Computed values

- In3Cu2Co2Sb3 in P3m1, trigonal: BEEF-vdW density of states within about 0.2 eV of the Fermi level 0.470 states/eV per atom
- β-Lu2Si2O7, Cr at the Si position (Cr_Si), 1 in 6: GGA-PBEsol net spin moment of the cell 2 μB
- CrFeNi14 in P4/mmm, Pd substituting for Ni (site 1 of 5), 1 in 28: GGA-PBEsol substitution energy 0.26 eV
- Zr2TiAu in P4/mmm: BEEF-vdW density of states within about 0.2 eV of the Fermi level 0.903 states/eV per atom, mean Fermi velocity 2.567 10⁵ m/s
- orthorhombic MgGeN2, Co at the Ge position (Co_Ge), 25% Co: HSE06 hybrid DFT computed widest gap near the Fermi level 2.132 eV, computed gap between filled and empty levels 2.132 eV, net spin moment of the cell 5 μB, largest spin moment on one atom 3.071 μB; vs experiment: MgGeN2 (Pna21): band gap 4.28 eV (film, optical transmittance)
- Y6ZnTe3S2 in C2/m, monoclinic, neutral Te on the Y site (Te_Y) (site 2 of 2), 36-atom cell: r2SCAN meta-GGA mean outward shift of the defect site's first shell of neighbours 0.215 Å, largest shift of a host atom 0.584 Å
- TiBi2FeO6 in R3, rhombohedral: TM (remark: doubtful) computed widest gap near the Fermi level 1.232 eV
- BaSiP2O8 in C2/m, monoclinic, Sn at the P position (Sn_P), 1 in 8: vdW-DF2 (remark: doubtful: it includes the strain energy of another functional's geometry) substitution energy 6.05 eV
- BaCuMnSe3 in Cmcm, orthorhombic: r2SCAN+rVV10 density of states within about 0.4 eV of the Fermi level 0.478 states/eV per atom, spin polarisation near the Fermi level 70.29 %, largest spin moment on one atom 4.250 μB
- Mn2ZnO6 in P-31m, (11-20) surface, 9.6 Å film: HSE06 hybrid DFT (remark: doubtful: it includes the strain energy of another functional's geometry) surface energy 0.89 J/m2
- HfPdAs in P-62m, (10-10) surface, 5.7 Å film: r2SCAN meta-GGA density of states within about 0.2 eV of the Fermi level 0.744 states/eV per atom
- (101) gamma-SrRh2As2 surface, 15.2 Å film: HSE06 hybrid DFT (remark: doubtful: it includes the strain energy of another functional's geometry) surface energy 0.77 J/m2
- (100) Mg4NiO5 surface in C2/m, monoclinic, 4.3 Å film: GGA-PBEsol largest spin moment on one atom 0.834 μB
- Cu8Zn4Al7Ga in Fmm2: r2SCAN meta-GGA density 5.937 g/cm³, mean distance to the nearest neighbour 2.471 Å, lattice constant a 8.156 Å, lattice constant b 8.169 Å, lattice constant c 17.27 Å, mean distance from Al to its 10 nearest neighbours 2.678 Å
- Ir7Ga in Fm-3m, cubic: mBEEF energy of formation -0.09 eV/atom
- YPdZnGe2 in I-4m2, neutral Zn vacancy, 25-atom cell: HSEsol density of states within about 0.4 eV of the Fermi level 0.223 states/eV per atom
- (110) MgTiAuAg surface in F-43m, cubic, 4.6 Å film: r2SCAN+rVV10 surface energy 1.40 J/m2
- Ta2Sn3S2Se8 in P3m1, P substituting for S (next to 3 Ta), 1 in 6: r2SCAN+D3(BJ) lattice constant a 3.671 Å, lattice constant c 30.88 Å, mean distance from the doped site to its 3 nearest neighbours 2.446 Å, change in volume per atom 0.177 %
- ZrNb2C2, (100) thin film, about 10 Å thick (on the ordered crystal's own axes), with Si for the outermost C: GGA-PBEsol mean distance to the nearest neighbour 2.240 Å, height between the outermost atoms 9.671 Å, distance from a replaced site to the nearest atom of the rest of the film 2.569 Å
- (11-20) LaFeO3 surface in R-3c, rhombohedral, 10.9 Å film: r2SCAN meta-GGA density of states within about 0.2 eV of the Fermi level 0.329 states/eV per atom, spin polarisation near the Fermi level -48.47 %, largest spin moment on one atom 3.574 μB
- (110) LaZnAl surface in C2/m, monoclinic, 7.9 Å film: PET-OMat-S (machine-learned potential) surface energy 1.19 J/m2
- Ni3Si in Pm-3m, cubic, Bi at the Si position (Bi_Si), 1 in 8: LDA (VWN) density of states within about 0.4 eV of the Fermi level 0.587 states/eV per atom
- Sc2HfN3 in P-3m1, P substituting for N (next to 3 Hf and 3 Sc), 1 in 12: GGA-PBEsol substitution energy 3.56 eV
- YPd2Si2 in I4/mmm, tetragonal: MS-PBEl density of states within about 0.2 eV of the Fermi level 0.503 states/eV per atom